According to r²SCAN, Nb2 S1 Se1 Te2 (P3m1) (P3m1 atomic arrangement with 31% mixed pairs) has a density of states within about 0.4 eV of the Fermi energy of 0.726 states/eV per atom.

According to r²SCAN, Cl2 Hg1 Pb2 S2 (C2/m) ((001) biaxial strain, ε = +3%) (remark: doubtful: it relaxed to a cell whose proportions differ from the given one's by over 8%) has an electron band mass of 0.54 m₀.

According to GGA-PBEsol, Ba1 O3 W1 (Pm-3m) has a density of states within about 0.4 eV of the Fermi energy of 0.336 states/eV per atom.

At the r²SCAN level, Ag3 Bi4 La3 (I-43d) shows a volume of 28.2 Å^3/atom.

According to GGA-PBEsol, Au1 Ba1 Si1 Zn2 (I4mm) has a formation energy per atom of -0.43 eV/atom.

At the TASK level, F1 H1 Mg1 (Pmn2<sub>1</sub>) shows a hole eff. mass (directional harmonic avg.) of 1.487 m₀ and a median energy of optical excitations of 12.27 eV.

At the r2SCAN-L level, C<sub>6</sub>H<sub>9</sub>NO<sub>4</sub>S (P2<sub>1</sub>/c) (under an applied pressure of 2 GPa) shows a computed energy band gap of 3.71 eV.

According to DFT-LDA, Au1 Tl1 (Pnma) (remark: doubtful: it includes the strain energy of another functional's geometry) has a formation energy per atom of 0.03 eV/atom.

According to GGA-PBEsol, Mn3 Ni4 Pt4 (Immm) ((001) biaxial strain, ε = -2.25%) (remark: not the ground state; doubtful: the cells may be in different spin or electronic states, so their differences needn't come from the stated change) has a magnetic moment of 0.84 μ_B/atom.

According to HSE, Cd2 Ge1 S4 (I-42m) has a computed energy band gap of 3.04 eV.

At the DFT-LDA level, Fe3SnSe2 (P63/mmc) shows a volume of 17.4 Å^3/atom.

At the HSE level, Cr1 Hf2 Ni1 (P4/mmm) (keeping the Hf<sub>2</sub>CrPt lattice) shows a computed energy band gap of 0.00 eV.

According to r2SCAN+D3(BJ), C<sub>20</sub>H<sub>8</sub>O<sub>2</sub> (P2<sub>1</sub>/c) has a formation energy per atom of -0.01 eV/atom.

According to r²SCAN, Cu2 Mn1 Pt1 (P4/mmm) has a volume of 13.3 Å^3/atom.

According to WC, C4 Si3 (C2/m) has a computed energy band gap of 0.69 eV.

According to r²SCAN, Bi1 Ir1 O4 (C2/c) has a formation energy per atom of -1.04 eV/atom.

According to rev-vdW-DF2, Pt3 S1 Se5 (P31m) ([11-20] axis strained uniaxially by +1%) has a strain-induced change in total energy of 0.752 meV/atom and a uniaxial tensile stress (negative in compression) of 1.103 GPa.

According to r²SCAN, Pb4SSe2Te (Imma) (Imma order with 46% unlike pairs) has a relative energy E<sub>rel</sub> (reference: P2/m ordering) of -0.012 meV/atom.

At the GGA-PBEsol level, Cu1 Ru4 V4 Zn3 (I4mm) shows a density of states within about 0.4 eV of the Fermi energy of 0.626 states/eV per atom.

At the MACE-MPA-0 (machine-learned potential) level, Ag3 Pt6 Ru1 (P3m1) shows an elastic stiffness constant C<sub>44</sub> of 21.82 GPa, a Poisson's ratio (Hill) of 0.381, a longitudinal wave velocity of the polycrystalline aggregate of 3.843 km/s, an aggregate shear-wave velocity V<sub>S</sub> of 1.688 km/s and a Debye temperature (elastic) of 224.9 K.

According to HSE, Al1 Ni4 Ti2 Zn1 (P-3m1) ([1-100] axis strained uniaxially by -2.4%) has a density of states within about 0.2 eV of the Fermi energy of 0.600 states/eV per atom, a strain-induced change in total energy of 3.260 meV/atom and a uniaxial tensile stress (negative in compression) of -3.715 GPa.

At the r2SCAN+SOC level, Al5 Ir1 Ta2 (C2/m) (uniaxial strain ∥ [010]: +3.6%, transverse dimensions constant) shows a density of states within about 0.2 eV of the Fermi energy of 0.504 states/eV per atom.

At the r²SCAN level, Cu3VSe2Te2 (R3m) shows a formation energy per atom of -0.44 eV/atom.

At the HISS level, Au1 Pd2 Ta1 (I4/mmm) shows an elastic stiffness constant C<sub>13</sub> of 182.1 GPa, an elastic stiffness constant C<sub>33</sub> of 321.3 GPa, an elastic stiffness constant C<sub>44</sub> of 109.1 GPa, a Poisson's ratio (Hill) of 0.348, a longitudinal wave velocity of the polycrystalline aggregate of 4.611 km/s and an aggregate shear-wave velocity V<sub>S</sub> of 2.227 km/s.

According to GLLB-SC, Ag1 Cu3 Te4 Ti1 (I222) ((001) biaxial strain, ε = -2.4%) has a hole eff. mass (directional harmonic avg.) of 0.777 m₀.

According to r²SCAN, A15 Mo<sub>3</sub>Pt (under an applied pressure of 10 GPa) has a volume of 15.0 Å^3/atom. Measurements on Mo3Pt (Pm-3n) at ambient pressure find a volume of 15.50 Å³/atom (diffraction).

At the SCAN level, BaCaZr2O6 (Amm2) (remark: doubtful) shows a hole eff. mass (directional harmonic avg.) of 1.785 m₀.

At the GGA-PBEsol level, Ag2 Al6 Co1 Ni1 (Amm2) shows a density of states within about 0.2 eV of the Fermi energy of 0.251 states/eV per atom.

According to SCAN+rVV10, Au4 Rh1 Sc5 (P4/mmm) has a volume of 18.3 Å^3/atom.

At the PET-OMat-S (machine-learned potential) level, InAl3Se2Te4 (Imm2) shows a volume of 26.2 Å^3/atom.

According to evGW0@PBEsol, Ga3 N2 P1 (Cmc2<sub>1</sub>) has a computed minimum direct band gap of 2.863 eV.

At the LAK level, Cu2 F6 Li1 (P321) shows a density of states within about 0.2 eV of the Fermi energy of 0.252 states/eV per atom, a spin polarisation near the Fermi level of -100 % and a largest single-site spin moment (m<sub>max</sub>) of 1.042 Bohr magnetons.